DFT results

Formula	Space group	Case	Method	Remark	top zone-centre optical mode [cm^-1]	measured
AlB₄P₅	Cm	-	PET-OMAD-S (machine-learned potential)	doubtful: the cell isn't fully relaxed; without LO-TO splitting	753	-
Sc₄ZnCdO₈	F4̄3m	-	MACE-MPA-0+D3(BJ) (machine-learned potential)	without LO-TO splitting	641	-
AlGaSb₂	P3m1	-0.5% biaxial strain in the (10-10) plane	DFT-PBEsol	without LO-TO splitting	328	-
trigonal Te	-	+0.5% biaxial strain in the (10-10) plane	SevenNet-0+D3(BJ) (machine-learned potential)	doubtful; without LO-TO splitting	123	unstrained Te (P3221): highest zone-centre phonon 142 cm⁻¹ (Raman)